Computed values

According to PBE, TiCrN₂ (P4/mmm) (remark: doubtful: it includes the strain energy of another functional's geometry) has a ΔHf of -1.08 eV/atom.
According to PET-MAD-S 1.6 (machine-learned potential), TiTaNbN3 (C2/c) has a ΔHf of -1.42 eV/atom.
At the PET-OMAD-S (machine-learned potential) level, ordered AlP₀.₈As₀.₂ (I4̄) (-1% equibiaxial strain in (001)) shows a volume per atom of 20.7 Å^3/atom.
According to PET-OMAD-S (machine-learned potential), rock-salt HgSe (Fm-3m) has an energy per atom referenced to the P3121 structure of 1.88 meV per atom.
According to PBE, SnSi5C6 (Cm) (+0.75% uniaxial strain along [001]) has a maximum first-shell C–neighbour separation r_max of 2.156 Å and a mean lateral strain ε_lat of -0.071 %.
According to GFN1-xTB (tight binding), SiGe7 (P3m1) has a volume per atom of 24.0 Å^3/atom.
According to PBEsol, TiNbAlC (P-6m2) (+2% uniaxial strain along [0001]) has a lattice constant a of 3.039 Å, a unit-cell parameter c of 14.07 Å, a density of 5.303 g/cm3, an average nearest-neighbor distance of 2.314 Å, a shortest Al–X distance (X in the first shell) of 2.896 Å and a maximum first-shell Al–neighbour separation r_max of 3.039 Å.
At the GW (G0W0@PBE) level, InAlN2 (P3m1) shows a computed band-gap energy of 1.82 eV. In experiments on Al0.5In0.5N (alloy, wurtzite, P63mc), the optical gap is 2.56 eV (film, sputtered on sapphire, degenerate n-type 10^20-10^21 cm-3, Burstein-Moss shifted).
According to PBEsol+SOC, rock-salt TiC has a Fermi-level density of states of 0.148 states/eV per atom.
According to AM05, PtSn₄ (Ccce) (-0.75% equibiaxial strain in (001)) has a volume per atom of 23.1 Å^3/atom. Experimentally, unstrained PtSn4 (Ccce) has a volume of 23.39 Å³/atom (diffraction).
According to r²SCAN, ordered Ga₀.₆₂₅Al₀.₃₇₅P₀.₃₇₅As₀.₆₂₅ (P3m1) has a computed band-gap energy of 1.36 eV.
At the r²SCAN level, LiPdGaCl₆ (P3̄1c) shows a ΔHf of -1.10 eV/atom.